With r²SCAN, we obtain for KRbAuBr3Cl (Pm) a lowest ω_opt(Γ) (< 0 if imaginary) of 50.52 cm-1.
Calculations on BaSrHf2O6 (R3) (+1.5% shear strain between [0001] and [11-20]) with GGA-PBEsol yield a lowest ω_opt(Γ) (< 0 if imaginary) of 102.0 cm-1, a one-third of the trace of the high-frequency dielectric tensor of 4.061 and a directionally averaged long-wavelength refractive index of 2.015.
With MEAM (force field), we obtain for Pd4Ni (I4/mmm) ([110] axis strained uniaxially by +2%) a lowest ω_opt(Γ) (< 0 if imaginary) of 79.05 cm-1.
With GGA-PBEsol, we obtain for MgMnC2O6 (R-3) (-1% (10-10) biaxial strain) a lowest ω_opt(Γ) (< 0 if imaginary) of 170.0 cm-1.
Calculations on Y6C3Se2S (C2/m) (external pressure of 1.5 GPa) with HSE yield a lowest ω_opt(Γ) (< 0 if imaginary) of 126.0 cm-1.
Calculations on RbLiMg3O4 (Cm) with SevenNet-0+D3(BJ) (machine-learned potential) yield a lowest ω_opt(Γ) (< 0 if imaginary) of 87.18 cm-1.
Calculations on EuAgSeF (P4/nmm) with SevenNet-0 (machine-learned potential) yield a lowest ω_opt(Γ) (< 0 if imaginary) of 36.43 cm-1.
With r²SCAN, we obtain for SrZnSO5 (C2/c) a lowest ω_opt(Γ) (< 0 if imaginary) of -268.6 cm-1.
With GGA-PBEsol, we obtain for gallium arsenide ([111] axis strained uniaxially by +2.4%) a lowest ω_opt(Γ) (< 0 if imaginary) of 253.0 cm-1.
With GGA-PBEsol, we obtain for spinel cadmium indate (Fd-3m) (ε_biax = +2% in the (110) plane, all other strains zero) a lowest ω_opt(Γ) (< 0 if imaginary) of 82.94 cm-1.
With vdW-DF3-opt1, we obtain for BaPdGa (P-6m2) a lowest ω_opt(Γ) (< 0 if imaginary) of 75.74 cm-1.
Calculations on HgPbZn3S3Te2 (Cm) with HSE yield a lowest ω_opt(Γ) (< 0 if imaginary) of 20.45 cm-1.
With PET-OMAD-S (machine-learned potential), we obtain for Hg2AgAlS4 (I-42m) a lowest ω_opt(Γ) (< 0 if imaginary) of 27.98 cm-1.
With HSE, we obtain for Ti6MoSn (Pm-3) a lowest ω_opt(Γ) (< 0 if imaginary) of 85.45 cm-1.
With HSE, we obtain for Ba2AgCuSb2 (P-6m2) a lowest ω_opt(Γ) (< 0 if imaginary) of 58.37 cm-1.
Calculations on Co3Ni (Pm-3m) (external pressure of 6 GPa) with HSE yield a lowest ω_opt(Γ) (< 0 if imaginary) of 201.7 cm-1.
With MACE-MPA-0+D3(BJ) (machine-learned potential), we obtain for SrMgO2 (P4/nmm) a lowest ω_opt(Γ) (< 0 if imaginary) of 62.09 cm-1.
With r²SCAN, we obtain for Y2PdAg (Amm2) a lowest ω_opt(Γ) (< 0 if imaginary) of 87.06 cm-1.
With r²SCAN+D3(BJ), we obtain for argon (Pm-3n) a lowest ω_opt(Γ) (< 0 if imaginary) of 14.96 cm-1.
With GGA-PBEsol, we obtain for Ba2Zn3Ga (Pmm2) a lowest ω_opt(Γ) (< 0 if imaginary) of 51.00 cm-1.
Calculations on AgCd2AlTe4 (I-42m) (external pressure of 1.5 GPa) with PET-MAD-S 1.6+D3(BJ) (machine-learned potential) yield a lowest ω_opt(Γ) (< 0 if imaginary) of 24.38 cm-1.
With GGA-PBEsol, we obtain for Rb2NaBaF6 (Fm-3m) a lowest ω_opt(Γ) (< 0 if imaginary) of -90.96 cm-1.
In the lab, MgZn2Se3 (alloy, P63mc) shows a thermal conductivity of 2.287 W/(m K) (295 K, photopyroelectric calorimetry). With PET-OMAD-S (machine-learned potential), we obtain for MgZn2Se3 (Imm2) a lowest ω_opt(Γ) (< 0 if imaginary) of 64.98 cm-1, a lattice thermal conductivity (κ_xx + κ_yy + κ_zz)/3 at 300 K of 11.68 W m-1 K-1 and a κ_l,avg (300 K, no isotope scattering) of 12.09 W m-1 K-1.
With r²SCAN, we obtain for Cr2Sn (I4/mmm) a lowest ω_opt(Γ) (< 0 if imaginary) of 180.4 cm-1.